{"formula": "Au2Ag7PdSn2", "sg": "Cm", "xc": "PBEsol", "average volume per atom [A^3/atom]": 17.4}
{"formula": "TiMo2Ga2", "sg": "P4/mbm", "xc": "HSE06", "remark": "doubtful: it includes the strain energy of another functional's geometry", "formation energy [eV/atom]": -0.28}
{"formula": "Rb2Ag2HfS4", "sg": "C222", "case": "Nb atom occupying a Hf lattice site, 1 in 4", "xc": "HSE06", "computed widest band gap in the vicinity of the Fermi level [eV]": 1.743, "computed E_gap (HOMO-LUMO) [eV]": 0.959, "M_tot per cell [μB]": 1, "maximum local spin moment [μB]": 0.609}
{"formula": "ZrRu2SiGe", "sg": "I4mm", "xc": "optB88-vdW", "density of states within about 0.4 eV of the Fermi energy [states/eV per atom]": 0.458}
{"formula": "Ag2ZnGeS4 (0 1 0)", "sg": "Pmn2_1", "case": "13.9 Å film", "xc": "vdW-DF2", "CBM depth below vacuum [eV]": 4.45}
{"formula": "chalcopyrite AgAlSe2", "case": "Na atom occupying an Al lattice site, 1 in 8", "xc": "GAM", "computed widest band gap in the vicinity of the Fermi level [eV]": 1.508, "computed E_gap (HOMO-LUMO) [eV]": 0.000, "measured": "undoped AgAlSe2 (I-42d): band gap = 2.55 eV"}
{"formula": "Hf3Zr3CN3", "sg": "P1", "case": "Ti atom occupying a Zr lattice site (next to 2 C and 4 N), 1 in 9", "xc": "r2SCAN+SOC", "density of states within about 0.4 eV of the Fermi energy [states/eV per atom]": 0.527}
{"formula": "InSb5Se4Te5", "case": "neutral Sb antisite on the Se site (site 1 of 4) in a sheet, 30-atom cell", "xc": "r²SCAN", "remark": "doubtful", "WF [eV]": 5.01}